Simulation summary

We ran rSCAN on layered hexagonal scandium nitride and found that its calculated band gap is 0.80 eV. Experiment gives ScN (Fm-3m) a band gap of 0.9 eV.
When Al4SbAs3 (No. 156) (in the Ga4SbAs3 lattice) is calculated with PBE0, the calculated band gap is 2.07 eV.
When zinc-blende aluminum phosphide (-0.8% biaxial strain parallel to (001)) is calculated with DFT-r2SCAN, the hole mass (harmonic mean over directions) is 0.389 m_e, the energy relative to the unstrained cell is 1.162 meV/atom and the mean in-plane stress, positive in tension is -1.143 GPa.
We ran DFT-PBE on lanthanum zirconate pyrochlore and found that its mean electron mass is 0.92 m_e.
When GeSi7 (No. 38) is calculated with PET-OMAD-S (machine-learned potential), the volume is 20.3 Å³/atom.
When a two-dimensional structure of TiS2 (titanium disulfide) (in the SnS2 lattice) is calculated with rev-vdW-DF2, the calculated smallest direct gap is 0.655 eV.
We ran revPBE+D3 on MgZnO2 (No. 31) (under uniaxial strain of -3% in the [010] direction) and found that its lowest optical phonon at the zone centre (negative if imaginary) is 90.31 cm⁻¹.
When ZrO2 (P42/nmc) is calculated with rigid-ion Morse (force field) (remark: doubtful), the volume is 11.0 Å³/atom. Measurements on ZrO2 (P42/nmc) find a volume of 11.16 Å³/atom (diffraction).
When AgCuCoIn (No. 216) (under 10 GPa) is calculated with LDA (VWN), the net moment is 0.09 μB/atom.
We ran DFT-PBEsol on HfTa2WC4 (No. 160) and found that its density of states within about 0.2 eV of the Fermi level is 0.302 states/eV per atom.
We ran revPBE+D3(BJ) on PbZnSe2 (No. 166) (-1.2% biaxial strain parallel to (0001)) (remark: doubtful: the pseudopotential, basis or grid may have caused an error) and found that its lowest optical phonon at the zone centre (negative if imaginary) is -67.40 cm⁻¹.
We ran PET-OMAD-S (machine-learned potential) on TiTa4NbC6 (No. 8) and found that its volume is 10.8 Å³/atom.
We ran DFT-r2SCAN on V6CoCu (No. 187) and found that its net moment is 0.56 μB/atom.
We ran PET-OMAD-S (machine-learned potential) on Nb2Mo2Se5S (Pm) (+2.4% biaxial strain in the (001) plane) and found that its energy relative to the unstrained cell is 8.476 meV/atom and its mean in-plane stress, positive in tension is 3.015 GPa.
We ran DFT-r2SCAN on GeSi3O8 (No. 143) and found that its volume is 16.2 Å³/atom.
When cubic SrTiO3 (Pm-3m) (+1% uniaxial strain along [110]) is calculated with rigid-ion Morse (force field), the volume is 12.1 Å³/atom. Experiment gives unstrained SrTiO3 (Pm-3m) a volume of 11.85 Å³/atom (diffraction).
We ran MACE-MPA-0 (machine-learned potential) on InGa2P2As (P3m1) (remark: without LO-TO splitting) and found that its top optical phonon is 350 cm-1.
When ZnB4Sn (No. 47) is calculated with SevenNet-0 (machine-learned potential) (remark: doubtful: it relaxed to a cell whose proportions differ from the given one's by over 8%), the volume is 11.2 Å³/atom.
We ran DFT-PBEsol on PbSnTe2 (No. 51) (+0.5% biaxial strain parallel to (001)) and found that its energy relative to the unstrained cell is 0.248 meV/atom and its mean in-plane stress, positive in tension is 0.283 GPa.
When ZrGeSi2O8 (C2) is calculated with DFT-PBEsol, the volume is 16.9 Å³/atom.
We ran SevenNet-l3i5 (machine-learned potential) on TaWC2 (No. 164) (remark: without LO-TO splitting) and found that its top optical phonon is 516 cm-1.
When AlBiO3 (No. 221) (in the TiBiO3 lattice) is calculated with LAK, the calculated smallest direct gap is 2.448 eV.
We ran DFT-r2SCAN on TaMoCSi (R3m) (+1.6% biaxial strain in the (0001) plane, other dimensions held) and found that its density of states within about 0.2 eV of the Fermi level is 0.779 states/eV per atom, its mean Fermi velocity is 3.799 10⁵ m/s, its energy relative to the unstrained cell is 8.897 meV/atom and its mean in-plane stress, positive in tension is 6.398 GPa.
When Ca2TiRuO6 (No. 123) is calculated with DFT-PBEsol (remark: doubtful), the net moment is 0.07 μB/atom.
We ran PBEsol+D3(BJ) on Ga3AsSb2 (No. 119) (in the In3AsSb2 lattice) and found that its lowest optical phonon at the zone centre (negative if imaginary) is 57.24 cm⁻¹.
When Sr2PdO3 (No. 71) is calculated with PET-OMat-S+D3(BJ) (machine-learned potential), the lowest optical phonon at the zone centre (negative if imaginary) is -128.6 cm⁻¹.
We ran DFT-PBEsol on InAgO (No. 67) and found that its volume is 17.9 Å³/atom.
We ran PBE+D3 on wurtzite gallium phosphide (No. 186) and found that its calculated smallest direct gap is 1.325 eV. In the lab, GaP (P63mc) shows a band gap of 2.19 eV (nanostructure, film, 10 K, photoluminescence excitation).
When Ta2O5 (tantalum pentoxide) (No. 12) (-0.5% biaxial strain parallel to (001)) is calculated with optB88-vdW (remark: doubtful), the hole mass (harmonic mean over directions) is 1.340 m_e.
When B1 rubidium fluoride is calculated with optB86b-vdW, the volume is 22.2 Å³/atom. Experiment gives it a volume of 22.43 Å³/atom (diffraction).
We ran PET-OMAD-S+D3(BJ) (machine-learned potential) on Sb2SSeTe (R3m) and found that its energy of formation is -0.20 eV/atom.
When Zn2AsI (No. 187) (under 0.5 GPa) is calculated with DFT-r2SCAN, the volume is 22.4 Å³/atom.